First-principles data

compound, symmetry, method, result, expt.
orthorhombic GaNi3Nb2, "Fmmm, orthorhombic", r2SCAN, volume 13.3 Å³ per atom, -
trigonal RuNiTeO6, "P-31c, trigonal", r2SCAN+U, spin polarisation at Fermi level 100 %, -
La2Cl5, P21/m, r2SCAN+rVV10, electron density of states mass 5.2 m_e; effective density of conduction states at 300 K 2.9e+20 per cm³; distance to the next conduction band of its spin 0.02 eV; hole mass 22 m_e; hole density of states mass 13 m_e; effective density of valence states at 300 K 1.1e+21 per cm³, -
triclinic VCoBiO5, "P-1, triclinic", r2SCAN+U, formation energy -1.86 eV per atom, -
trigonal Mn2Tl3LiCl9, "P-3m1, trigonal", r2SCAN+U, "electrons per atom (filled shells, Tl 6s) 2.0; band centre from the Fermi level (filled shells, Tl 6s) -3.36 eV; electrons per atom (filled shells, Tl 6p) 0.7; electrons per atom (filled shells, Mn 3d) 5.1; band centre from the Fermi level (filled shells, Mn 3d) -3.71 eV; electrons per atom (filled shells, Cl 3p) 5.5", -
YAuSi2, P21/m, r2SCAN, formation energy -0.60 eV per atom, -
SrPtAs, P-6m2, r2SCAN, calculated band gap 0.00 eV, "SrPtAs (P63/mmc): band gap 0 eV (a metal, no gap)"
tetragonal Rh2ZrCa, "P4/mmm, tetragonal", r2SCAN, states at the Fermi level per eV per atom of its element (Ca 3d) 0.17; states at the Fermi level per eV per atom of its element (Zr 4d) 0.28; states at the Fermi level per eV per atom of its element (Rh 4d) 0.34, -
Mg8AgSn2, C2/m, r2SCAN, reflectance (450 nm) 75 %; reflectance (550 nm) 72 %; reflectance (633 nm) 70 %; reflectance (650 nm) 69 %, -
orthorhombic Ba3Ge5, "Cmcm, orthorhombic", r2SCAN, "electrons per atom (filled shells, Ba 5p) 6.0; band centre from the Fermi level (filled shells, Ba 5p) -14.02 eV; electrons per atom (filled shells, Ge 4s) 1.6; band centre from the Fermi level (filled shells, Ge 4s) -8.14 eV; electrons per atom (filled shells, Ge 4p) 3.1; band centre from the Fermi level (filled shells, Ge 4p) -2.78 eV", -
monoclinic BaFrSbS4, "P21/m, monoclinic", r2SCAN+rVV10, mean Bader charge (Fr) 0.85 e; mean Bader charge (Ba) 1.52 e; mean Bader charge (Sb) 1.61 e; mean Bader charge (S) -1.00 e, -
Y2NiPd, P21/m, r2SCAN, width of hyperbolic range 0.00 eV; mean interband ε2 from 800 to 2500 nm 34, -
orthorhombic ZnSr2P2, "Cmc21, orthorhombic", r2SCAN+rVV10, electron mass (along a) 0.17 m_e; electron mass (along c) 0.65 m_e; electron mass (along b) 1.3 m_e, -
trigonal Ni3YAs2, "P-3m1, trigonal", r2SCAN, unscreened plasma energy of free electrons 4.87 eV; least unscreened plasma energy over polarisations 4.29 eV; lowest plasmon 18.28 eV; sunlight absorbed by an opaque piece 45 %; daylight through a 10 nm film 38 %; width of hyperbolic range 0.00 eV, -
Hf2NbC3, P-3m1, r2SCAN, quadrupole coupling size (Nb) 22.6 MHz; highest NQR line (Nb) 3.77 MHz, -
Mg2Ag9Sn, P4/mmm, r2SCAN, states at the Fermi level per eV per atom of its element (Ag 4d) 0.035; states at the Fermi level per eV per atom of its element (Sn 5s) 0.072; states at the Fermi level per eV per atom of its element (Sn 5p) 0.62, -
tetragonal PtPdRhTa, "I-4m2, tetragonal", r2SCAN, field gradient Vzz (Pd) -10.7 ×10²¹ V/m²; field gradient's asymmetry (Pd) 0.00; quadrupole coupling size (Pd) 171 MHz; highest NQR line (Pd) 51.2 MHz, -
PtAu5, Cmmm, r2SCAN, reflectance (450 nm) 55 %; reflectance (550 nm) 62 %; reflectance (633 nm) 69 %; reflectance (650 nm) 70 %, -
tetragonal CuRhSrSi2, "I-4m2, tetragonal", r2SCAN, reflectance (450 nm) 33 %; reflectance (550 nm) 34 %; reflectance (633 nm) 57 %; reflectance (650 nm) 61 %, -
tetragonal Ga4Ir5Co, "P4/mmm, tetragonal", r2SCAN, interband ε2 (0.5 eV) 36; interband ε2 (0.75 eV) 28; interband ε2 (1 eV) 25; interband ε2 (1.25 eV) 27; interband ε2 (1.5 eV) 25; interband ε2 (2 eV) 20, -
rhombohedral NbTi2N, "R-3m, rhombohedral", r2SCAN, resistivity times mean free path along worst axis 13.4 ×10⁻¹⁶ Ω m², -
monoclinic CdLi2Cs2F6, "C2/m, monoclinic", r2SCAN, nearest neighbours (Li–F) 1.77 Å; nearest neighbours (Cd–F) 2.24 Å; nearest neighbours (Cs–F) 3.09 Å, -
orthorhombic SnNa2K3P3, "Cmce, orthorhombic", r2SCAN+rVV10 shifted to the HSE06 gap, refractive index at long wavelengths 2.48; electronic permittivity 6.15; refractive index at 589 nm 2.95; birefringence at long wavelengths 0.090; birefringence at 589 nm 0.114; onset of direct absorption at 1 per μm 1.95 eV, -
cubic PbPd2Li, "Fm-3m, cubic", r2SCAN, "electrons per atom (filled shells, Pd 4d) 9.5; band centre from the Fermi level (filled shells, Pd 4d) -2.93 eV; electrons per atom (filled shells, Pb 6s) 1.5; band centre from the Fermi level (filled shells, Pb 6s) -9.38 eV; electrons per atom (filled shells, Pb 6p) 2.8; band centre from the Fermi level (filled shells, Pb 6p) -3.31 eV", -